First-principles data

LiPdBe in P4mm | r²SCAN | formation energy from the elements -0.35 eV/atom
MgCdSn in P63mc | r²SCAN | calculated density 5.74 g/cm^3 | signed distance to the hull of all other phases (positive above) 96 meV per atom | cohesive energy of the solid 2.05 eV/atom | DOS at the Fermi level 0.23 per eV per atom
Cs4PtCrSe4 in P21 | PBE | formation energy from the elements -0.83 eV/atom
LiV2F6 in P-31c | r2SCAN+rVV10 | net magnetic moment μ 0.56 μB per atom
CrRuF8 in P-1 | r2SCAN+rVV10 | maximum local moment m_max 1.65 μ_B | magnetization 0.00 T | energy change from FM to the most stable non-FM ordering -16 meV per magnetic atom
Na5Ni2F12 in C2 | r2SCAN+U | theoretical bandgap 1.01 eV
AlF3 in I4/mcm | r²SCAN | V/N 11.3 Å³ per atom; vs measured: AlF3 (R-3c): volume = 10.90 Å³/atom (diffraction)
Ge in P-3m1 | r²SCAN | formation energy from the elements 0.09 eV/atom
Na2AuSb in Cmcm | r²SCAN | calculated density 5.90 g/cm^3 | signed distance to the hull of all other phases (positive above) -67 meV per atom | cohesive energy of the solid 2.58 eV/atom
NaMoF4 in I41md | a study of an altermagnet's splitting in HSE06 (with r2SCAN's k-mesh correction) | average altermagnetic splitting ⟨ΔE⟩ from HSE06 0.017 eV
ZnSn2Sb2 in P-3m1 | r²SCAN | shear modulus μ 14 GPa | Young's modulus 38 GPa
MnClF in P21/c | r2SCAN+U | formation energy from the elements -2.26 eV/atom
NiFeVO4 in P4122 | r2SCAN+U | calculated density 5.22 g/cm^3 | signed distance to the hull of all other phases (positive above) -19 meV per atom
Y2CBr2 in P-3m1 | diffusion Monte Carlo on cohesion (with LDA's fixed nodes) | E_coh (DMC) 5.31 eV/atom
stolzite (PbWO4) | r²SCAN | optical dielectric constant 4.57 | frequency of the softest optical mode at the Brillouin-zone center 59 cm⁻¹ | maximum zone-center phonon frequency with LO-TO splitting 918 cm⁻¹; vs measured: electronic permittivity = 4.3 (single crystal, in the basal plane, 293 K, infrared reflectivity oscillator fit)
ZrS3 in P21/m | HSE06 | theoretical E_g (direct) 2.06 eV; vs measured: smallest direct gap = 2.57 eV (ZrSe3 type, single crystal, E perpendicular to b, optical absorption)
MoKrI3 in P63/mmc, u: 4.5, double counting: following, kelvin: 600 | PBEsol+DMFT at 600 K with U = 4.5 eV, paramagnetic | gap in the paramagnetic DMFT spectral function 0.0 eV | largest long-time local moment (z component, paramagnetic DMFT) 2.5 μ_B | maximum DMFT instantaneous local moment √⟨m_z²⟩ 2.79 μ_B
CsNaZrF6 in Cmc21 | HSE06 | theoretical bandgap 9.21 eV
CoNi4Sn in F-43m | r²SCAN | maximum local moment m_max 1.85 μ_B | magnetization 0.53 T | abs((N_↑ − N_↓)/(N_↑ + N_↓)) at E_F 53 % | energy change from FM to the most stable non-FM ordering 6.2 meV per magnetic atom
HoAu3 in I4/mmm, no spin | r²SCAN | calculated density 16.05 g/cm^3 | DOS at the Fermi level 0.401 per eV per atom
Na2Zn2O3 in P21/c | PBE | calculated density 4.01 g/cm^3 | signed distance to the hull of all other phases (positive above) -14 meV per atom | cohesive energy of the solid 3.36 eV/atom
NaMn3O6 in P1 | r²SCAN | formation energy from the elements -2.03 eV/atom
K2NiF6 in Fm-3m | r²SCAN | first-step weight loss due to F2 release 15.1 %
CaPdH2 in Cmcm | r²SCAN | calculated density 4.70 g/cm^3 | signed distance to the hull of all other phases (positive above) 97 meV per atom | cohesive energy of the solid 3.24 eV/atom | DOS at the Fermi level 0.05 per eV per atom
Mn2MoSn in I4/mmm | r²SCAN | maximum local moment m_max 3.46 μ_B | magnetization 0.00 T | abs((N_↑ − N_↓)/(N_↑ + N_↓)) at E_F 0.0 %
Ti4Mo2Al3 in P-31m | PBE | shear modulus μ 52.6 GPa | Young's modulus 141 GPa
Zr6Fe14Co8Zn in R3m | r²SCAN | calculated density 7.79 g/cm^3 | signed distance to the hull of all other phases (positive above) 55 meV per atom | cohesive energy of the solid 4.96 eV/atom | DOS at the Fermi level 0.87 per eV per atom
YP5 in P21/m | r2SCAN+rVV10 | calculated density 3.34 g/cm^3 | signed distance to the hull of all other phases (positive above) -34 meV per atom | cohesive energy of the solid 4.34 eV/atom
LiAl2SbO6 in R3 | r²SCAN | calculated density 4.86 g/cm^3 | cohesive energy of the solid 5.35 eV/atom
Cr2BPS6 in P21/m | PBE | maximum local moment m_max 2.48 μ_B | magnetization 0.00 T | energy change from FM to the most stable non-FM ordering -148 meV per magnetic atom
MgO in Fm-3m | r2SCAN+rVV10 | net magnetic moment μ 0.00 μB per atom
GdRuSi in P4/nmm | r²SCAN | K_0 100 GPa